DFT results

Within PBEsol, ordered Mg0.25Cd0.5Zn0.25O [No. 156] is found to have a ΔE_f of -1.49 eV/atom.
Within r2SCAN, B3 beryllium telluride (-0.75% uniaxial strain along [110]) is found to have a volume of 22.6 A^3/atom.
Within PBEsol, PbMg5Se6 [No. 12] is found to have a min. optical phonon freq. at Γ (imag. as negative) of 67.29 1/cm, a mean electronic dielectric constant ε_∞ of 8.294 and a long-wavelength index of refraction (isotropic average) of 2.880.
Hf6VMoSi4 [No. 12] was studied in PBEsol (remark: doubtful: the average over energy may be far from the value at the Fermi level itself, and can even change the other way), where its density of states N(E) averaged over approximately E_F ± 0.4 eV equals 0.635 states/eV per atom.
Within MACE-MPA-0 (machine-learned potential), ordered Mg0.8Zn0.2Se [No. 166] is found to have a compression modulus of 63 GPa.
Within r2SCAN, InBiO4 [Cmmm] is found to have a volume of 13.4 A^3/atom.
Within HSE06, Zr2ReRh [No. 123] (remark: doubtful) is found to have an average electron speed at the Fermi level of 5.050 10⁵ m/s.
ordered Cd0.2Hg0.4Zn0.4Se [No. 119] (+1% biaxial strain in the (001) plane) was studied in r2SCAN (remark: without LO-TO splitting), where its ω_max(Γ) equals 210 1/cm.
NbCr2C2N [No. 38] was studied in optPBE-vdW, where its volume equals 9.4 A^3/atom.
Within PBEsol, ordered Cs0.5K0.5NaSe [No. 99] (remark: doubtful) is found to have a min. optical phonon freq. at Γ (imag. as negative) of 61.16 1/cm.
Within PET-MAD-S 1.6 (machine-learned potential), ordered In0.75Ga0.25P0.75As0.25 [No. 8] (+2.4% biaxial strain in the (001) plane) is found to have a min. optical phonon freq. at Γ (imag. as negative) of 56.78 1/cm.
YPd2Ge2 [No. 139] (-0.5% uniaxial strain along [100]) was studied in PET-OMat-S (machine-learned potential), where its min. optical phonon freq. at Γ (imag. as negative) equals 82.61 1/cm.
Rb2SnCl2I4 [No. 12] was studied in DD-r2SCANH, where its calculated bandgap energy equals 2.62 eV.
In3Al3P2Sb4 [P3m1] was studied in PBEsol, where its ΔE_f equals -0.12 eV/atom.
Within HSEsol, SrInCuS3 [No. 63] is found to have a calculated bandgap energy of 1.51 eV.
Within HSE06, KAsS2 [No. 164] is found to have a Θ_D (elastic) of 355.8 K.
In2Al2SSe3 [Cm] was studied in HSE06+D3, where its average distance d_avg from Al to the 4 nearest atoms equals 2.453 Å.
Sn3Ge4C [P3m1] (at 3 GPa) was studied in r2SCAN, where its a equals 3.990 Å, its c-axis lattice parameter equals 13.37 Å, its D_calc equals 5.935 g cm⁻³, its nearest-neighbor distance averaged over all atoms equals 2.359 Å, its minimum first-shell distance around C equals 1.999 Å and its d_max from C to its first coordination shell equals 1.999 Å.
Within PBEsol, Ca6Sn2O [No. 225] is found to have a G_VRH of 37.50 GPa, an E_Hill of 87.40 GPa, an elastic stiffness constant C11 of 84.77 GPa, an elastic stiffness constant C12 of 22.89 GPa, an elastic stiffness constant C44 of 42.65 GPa and a Poisson's ratio (Voigt–Reuss–Hill average) of 0.165.
Within SevenNet-l3i5 (machine-learned potential), ZrTiPd [P4/mmm] is found to have an elastic stiffness constant C44 of 42.72 GPa, a Poisson's ratio (Voigt–Reuss–Hill average) of 0.390, a polycrystalline P-wave velocity of 4.879 km s⁻¹, a polycrystalline transverse sound velocity of 2.071 km s⁻¹ and a Θ_D (elastic) of 264.8 K.
AlIn3Te4 [Pm-3m] was studied in r2SCAN (remark: doubtful), where its density of states N(E) averaged over approximately E_F ± 0.2 eV equals 0.374 states/eV per atom.
Within PBEsol, ordered Hg0.25Zn0.75Te [No. 38] is found to have a volume of 29.5 A^3/atom.
Within BLYP, delafossite AgInO2 [R-3m] (remark: without LO-TO splitting) is found to have an ω_max(Γ) of 550 1/cm. Measurements on AgInO2 (R-3m) find a highest zone-centre phonon of 614 cm⁻¹ (3-layer polytype, powder, Raman).
LuRu3B [No. 221] was studied in r2SCAN, where its D_calc equals 11.38 g cm⁻³, its nearest-neighbor distance averaged over all atoms equals 2.246 Å, its a equals 4.148 Å and its mean bond length between the Lu site and its 12 nearest neighbours equals 2.933 Å.